Simulation summary

WC run on Sn5Si3 (P-43m, cubic) finished: theoretical bandgap = 0.00 eV
DFT-PBE run on CdZnSSe (P3m1, trigonal), -2.25% biaxial strain in the (0001) plane finished: theoretical bandgap = 0.70 eV; vs experiment: Cd0.5Zn0.5S0.5Se0.5 (wurtzite, P63mc): band gap = 2.43 eV (film, 300 K, optical transmission)
DFT-PBE run on La2CoNiSe6 (R-3), +4.5% shear strain between [1-100] and [0001] finished: theoretical bandgap = 0.00 eV
DFT-HSE06 run on tetragonal PbTiO3, +3.6% biaxial strain in the (100) plane, other dimensions held finished: theoretical bandgap = 3.03 eV
DFT-r2SCAN run on Ti4C3N (R-3m, rhombohedral), -2.25% biaxial strain in the (0001) plane finished: theoretical bandgap = 0.00 eV
DFT (LDA) run on TiMoTe4 (C2/m, monoclinic), +2% uniaxial strain along [010] finished: theoretical bandgap = 0.00 eV
PBE+D3 run on SnSi4C5 (R3m), +1% biaxial strain in the (0001) plane, other dimensions held finished: theoretical bandgap = 1.24 eV
HSE06@PBE run on WTe2, free-standing 2D crystal, -0.75% biaxial strain in its plane (remark: doubtful: the step to a band edge, which was taken from another method's bands, may not hold here) finished: theoretical bandgap = 1.70 eV
PW91 run on TiW3 (R-3m, rhombohedral) finished: theoretical bandgap = 0.00 eV
PBE+D3 run on AuZn2Ga2 (Ccc2), -1.5% biaxial strain in the (010) plane finished: theoretical bandgap = 0.00 eV
DFT-PBEsol run on PdNi2 (C2/c, monoclinic), -1.6% biaxial strain in the (010) plane finished: theoretical bandgap = 0.00 eV
DFT-PBEsol run on M'-YTaO4, +1% uniaxial strain along [010] finished: theoretical bandgap = 3.94 eV; vs experiment: YTaO4 (P2/c): optical gap = 5.1 eV (at an unstated temperature, from absorption and luminescence, on a powder)
DFT-HSE06 run on nantokite (CuCl) finished: theoretical bandgap = 2.40 eV; vs experiment: band gap = 3.43 eV (zincblende, direct, Gamma6-Gamma7)
rev-vdW-DF2 run on SnBi2Te4 (I-4m2, tetragonal) finished: theoretical bandgap = 0.00 eV
GLLB-SC run on MoSTe (R3m, rhombohedral), +3.6% biaxial strain in the (0001) plane finished: theoretical bandgap = 0.24 eV
HSE06@PBE run on SnSi11 (C2, monoclinic), on the lattice of GeSi11 finished: theoretical bandgap = 0.99 eV
DFT-PBE run on LiNaClBr (R3m, rhombohedral), -3% biaxial strain in the (0001) plane finished: theoretical bandgap = 4.42 eV
PBEsol0 run on Bi2FeAlO6 (R3), +1% biaxial strain in the (0001) plane (remark: not the ground state) finished: theoretical bandgap = 3.88 eV
DFT-r2SCAN run on Ga2AlAs2Sb (Imm2, orthorhombic), +2.25% uniaxial strain along [100], other dimensions held finished: theoretical bandgap = 0.67 eV
DFT-r2SCAN run on Si6Ge3CSn2 (Cm), -0.75% biaxial strain in the (001) plane finished: theoretical bandgap = 0.00 eV
GW (G0W0 from PBEsol) run on TiPtSi (F-43m, cubic) finished: theoretical bandgap = 1.27 eV
WC run on cubic BaTiO3 (Pm-3m, cubic) finished: theoretical bandgap = 1.79 eV; vs experiment: band gap = 3.41 eV (thermal gap from high-temperature equilibrium conductivity (above 600 C), conductivity minimum vs PO2)
DFT (LDA) run on V2GaO4 (Fd-3m, cubic), -2% biaxial strain in the (110) plane finished: theoretical bandgap = 0.00 eV
DFT-PBE run on AlHg (P-6m2, hexagonal) finished: theoretical bandgap = 0.00 eV
DFT (LDA) run on IrNiGeSi (Pmc2_1, orthorhombic), +3.6% uniaxial strain along [001], other dimensions held finished: theoretical bandgap = 0.00 eV
HSE06@PBE run on PbGe2SiO8 (P3m1) finished: theoretical bandgap = 3.12 eV
r2SCAN+D3(BJ) run on WTi2ReS8 (Pmm2, orthorhombic) finished: theoretical bandgap = 0.00 eV
DFT-r2SCAN run on Si2CGe (P-6m2, hexagonal), at 2 GPa finished: theoretical bandgap = 0.00 eV
DFT-PBEsol run on zinc-blende GaSb (F-43m), +0.75% biaxial strain in the (110) plane finished: theoretical bandgap = 0.00 eV; vs experiment: unstrained GaSb (zincblende, F-43m): band gap = 0.75 eV (300 K, direct)
DFT-PBE run on In3Al2As2Sb3 (Imm2, orthorhombic), -1.5% biaxial strain in the (001) plane finished: theoretical bandgap = 0.00 eV
DFT-PBEsol run on O3-NaScO2, +4.5% biaxial strain in the (0001) plane, other dimensions held finished: theoretical bandgap = 3.96 eV
PBE0@PBE run on Mg2Zn2SeTe3 (Pmm2, orthorhombic), +5.4% shear strain between [001] and [010] finished: theoretical bandgap = 2.70 eV